Computed values

We ran DFT-PBE on Al2GaAs3 [P1, triclinic] and found that its volume is 23.6 Å³ per atom.
When beta-Ge3N4 [P63/m, hexagonal] is calculated with PET-OMat-S (machine-learned potential), the volume is 12.7 Å³ per atom.
We ran MACE-MPA-0 (machine-learned potential) on LaSi2NbO8 [I-4m2, tetragonal] and found that its volume is 12.3 Å³ per atom.
We ran DFT-PBE on Ca6SiCO2 [Fm-3m, cubic] and found that its volume is 19.8 Å³ per atom.
We ran DFT-PBEsol on Sr2Ca2SnGe [Pmn21] and found that its volume is 31.8 Å³ per atom.
We ran DFT-PBEsol on BaCaMg8Y2 [P3m1, trigonal] and found that its volume is 27.4 Å³ per atom.
We ran DFT-r2SCAN on MnP-type CrP and found that its volume is 12.0 Å³ per atom. Experiment gives it a volume of 12.47 Å³/atom (diffraction).
When LuAlO3 [R3c, rhombohedral] is calculated with DFT-PBEsol, the volume is 9.9 Å³ per atom.
When trigonal LiNbO3 is calculated with DFT-PBEsol, the volume is 10.5 Å³ per atom. Measurements on LiNbO3 (R3c) find a volume of 10.55 Å³/atom (diffraction).
When PbSnS2 [R-3m, rhombohedral] is calculated with DFT-PBE, the volume is 26.0 Å³ per atom.
When PtAl7 [Fmmm, orthorhombic] is calculated with PET-OMat-S (machine-learned potential), the volume is 15.8 Å³ per atom.
When CuPt-ordered GaP0.5As0.5 is calculated with PET-OMAD-S (machine-learned potential), the volume is 21.6 Å³ per atom.
We ran MACE-MPA-0 (machine-learned potential) on VB2 [Cmmm] and found that its volume is 7.8 Å³ per atom. Experiment gives VB2 (P6/mmm) a volume of 7.93 Å³/atom (295 K, diffraction).
When Cu is calculated with r2SCAN+D3(BJ)-ATM, the volume is 11.3 Å³ per atom. In the lab, it shows a volume of 11.60 Å³/atom (diffraction).
When Hf2TaGe4Si2 [C222, orthorhombic] is calculated with PET-OMat-S (machine-learned potential), the volume is 16.8 Å³ per atom.
We ran DFT-PBE on ordered Hf0.6Ti0.4N [C2/m, monoclinic] and found that its volume is 11.0 Å³ per atom.